Computed values

Calculations on Mg3La3CoPd2 in P-62m with BLYP yield a computed band gap of 0.0 eV.
With HSEsol, we obtain for MgZnGa in P63/mmc a D(E) averaged from about 0.2 eV below to about 0.2 eV above E_F of 0.247 states/eV per atom.
With HISS, we obtain for Ba2Cu4Sn3Bi in P-4m2 (+2% biaxial strain in the (100) plane) a computed band gap of 0.0 eV.
Calculations on ZnTiF6 in Fm-3m with AM05 yield a formation energy of -3.1 eV/atom.
With DFT (r2SCAN), we obtain for Sn2Pb2GeSTe4 in Imm2 (ε_biax = -1% in the (001) plane) a maximum distance from Te to its first-shell neighbors of 3.477 Å and a perpendicular strain ε_⊥ along the (001) normal of 0.107 %.
With DFT-PBEsol, we obtain for CrAu2 in Pnma (remark: not the ground state) a mean atomic volume of 16 Å³ per atom.
Calculations on MnFe2PtPd2 in C2/m with PET-OMat-S (machine-learned potential) (remark: without LO-TO splitting) yield a highest-frequency Γ mode without LO–TO splitting of 226 cm-1.
With DFT (r2SCAN), we obtain for GeSn8C in R3m (under 1.5 GPa pressure) a lattice parameter along the a axis of 4.332 Å, a c of 54.07 Å, a ρ of 5.862 g/cm^3, a ⟨d_NN⟩ of 2.580 Å, a minimum first-shell distance around C of 2.184 Å and a maximum distance from C to its first-shell neighbors of 2.184 Å.
Calculations on V2PdAuNi8 in P-4m2 with vdW-DF-cx yield a D(E) averaged from about 0.4 eV below to about 0.4 eV above E_F of 1.015 states/eV per atom.
With PET-OMat-S (machine-learned potential), we obtain for tetragonal perovskite SrRuO3 in I4/mcm a mean atomic volume of 12 Å³ per atom. In experiments on SrRuO3 (Pnma), the volume is 12.08 Å³/atom (diffraction).
Calculations on Rb3PoF in Pm-3m with DFT (r2SCAN) yield a hole eff. mass (directional harmonic avg.) of 0.601 m_0, a G_H of 12.49 GPa, a modulus of elasticity (Hill average) of 30.82 GPa, an elastic constant C11 of 38.38 GPa and an elastic constant C12 of 9.74 GPa.
With HSE06+D3, we obtain for ZrPt2Se6 in C2/m (ε_biax = -1.2% in the (001) plane) a lattice parameter along the a axis of 13.88 Å, a lattice parameter b of 3.676 Å, a c of 8.335 Å, a ρ of 7.760 g/cm^3, a ⟨d_NN⟩ of 2.522 Å and a minimum first-shell distance around Pt of 2.467 Å.
With DFT (LDA), we obtain for Co2FeSi in P42/mmc (remark: doubtful: it includes the strain energy of another functional's geometry) a formation energy of -0.3 eV/atom. In experiments on Co2FeSi (Fm-3m), the formation enthalpy is -154 kJ/mol, or -0.398 eV/atom (powder, 298 K, high-temperature direct synthesis calorimetry).
Calculations on BaSr3O3 in Imm2 with GLLB-SC yield a computed band gap of 1.2 eV.
With hybrid DFT (HSE06), we obtain for Co4NiPt4Cu in Cm (under 6 GPa pressure) a computed band gap of 0.0 eV.
With hybrid DFT (HSE06), we obtain for CdAuF5 in P-1 (ε_biax = -2.25% in the (001) plane) a computed direct band gap of 4.571 eV and a hole eff. mass (directional harmonic avg.) of 1.970 m_0.
With rVV10, we obtain for C3H6MoN2O6 in P21/m a mean atomic volume of 11 Å³ per atom. Experimentally, C3H6MoN2O6 (P21/m) has a volume of 10.82 Å³/atom (173 K, diffraction).
With DFT (r2SCAN), we obtain for U2RhC2 in I4/mmm a D(E) averaged from about 0.2 eV below to about 0.2 eV above E_F of 0.793 states/eV per atom, a spin polarization around the Fermi energy of 74.24 % and a largest local spin magnetic moment μ_spin of 1.175 μ_B.
Calculations on CaAu3Ni2 in P6/mmm with DFT-PBEsol yield a compression modulus of 132 GPa.
With DFT (LDA), we obtain for CsK2InBr4 in I4/mmm (under 1 GPa pressure) a hole eff. mass (directional harmonic avg.) of 0.441 m_0.
Calculations on InAl5P2As4 in P3m1 with DFT (LDA) yield a formation energy of -0.4 eV/atom.
Calculations on Cs2NaVI6 in P-3m1 (applied [1-100]–[0001] shear of +4.5%) with r2SCAN+SOC (remark: doubtful: the run may have ended in a false, metastable or unconverged electronic or spin state) yield a computed band gap of 0.0 eV.
With DFT-PBEsol, we obtain for Hf6P2As in P-62m a formation energy of -0.9 eV/atom.
Calculations on Pt6FeIr in P-3m1 with MACE-MPA-0 (machine-learned potential) yield a mean atomic volume of 15 Å³ per atom.
Calculations on C3BrN in P21/m (under 2 GPa pressure) with PBEsol+D3 yield a mean atomic volume of 15 Å³ per atom.
Calculations on CaGeTe2 in P4/mmm with DFT-PBEsol yield a computed band gap of 0.7 eV.
Calculations on Hf2Co6B in Fm-3m (+1.5% biaxial strain in the (001) plane) with DFT-PBEsol yield a ρ of 11.52 g/cm^3, a ⟨d_NN⟩ of 2.098 Å, a minimum first-shell distance around B of 1.931 Å, a maximum distance from B to its first-shell neighbors of 1.957 Å and a perpendicular strain ε_⊥ along the (001) normal of -1.427 %.
Calculations on VWB4 in Pmmm with HISS+SOC yield a computed band gap of 0.0 eV.
Calculations on Nb5CrN6 in C2/m with HSEsol (remark: not the ground state) yield a largest local spin magnetic moment μ_spin of 2.539 μ_B.
Calculations on Ge2H6O2S in Cmcm with MS0 yield a hole eff. mass (directional harmonic avg.) of 1.635 m_0.
Calculations on chalcopyrite CuAlSe2 (+1% [001] uniaxial strain, lateral dimensions fixed) with r2SCAN0 yield a computed direct band gap of 3.217 eV. In experiments on unstrained CuAlSe2 (chalcopyrite, I-42d), the band gap is 2.7 eV (direct).
Calculations on In4PAsSb2 in Fmm2 with r2SCANh yield a computed band gap of 0.4 eV.